Calculated properties

ulexite (NaCaB<sub>5</sub>O<sub>6</sub>(OH)<sub>6</sub>·5H<sub>2</sub>O) by BEEF-vdW, Reuss's bound, as under hydrostatic pressure -> bulk modulus K 25 GPa
D03 Fe<sub>3</sub>Si by vdW-DF-cx -> a-axis lattice constant 5.547 Å; vs measured: a = 5.608 Å (α1, DO3 type)
wurtz-stannite Cu<sub>2</sub>MgSiS<sub>4</sub> by revPBE+D3 -> a-axis lattice constant 7.450 Å, b-axis lattice constant 6.309 Å, length of lattice vector c 6.120 Å; vs measured: a = 7.563, b = 6.448, c = 6.179 Å (293 K, diffraction, on the paper's own axes)
trirutile CoTa<sub>2</sub>O<sub>6</sub> by r²SCAN+D4 -> Co spin moment 2.57 Bohr magnetons
Be<sub>3</sub>Al<sub>2</sub>Si<sub>6</sub>O<sub>18</sub> beryl by HSE06 -> a-axis lattice constant 9.214 Å, length of lattice vector c 9.200 Å; vs measured: a = 9.215 Å (beryl, 298 K, X-ray diffraction)
CdSc<sub>2</sub>S<sub>4</sub> [Fd-3m, #227], on the r2SCAN structure by QSGW -> calculated minimum direct band gap 2.87 eV; vs measured: optical gap = 2.3 eV (spinel, optical absorption)
rock-salt RbBr by BLYP -> calculated minimum direct band gap 4.03 eV; vs measured: band gap = 7.4 eV (rocksalt)
BiPS<sub>4</sub> [Ibca, #73], on the r2SCAN+rVV10 structure by HSE06 -> calculated bandgap 2.3 eV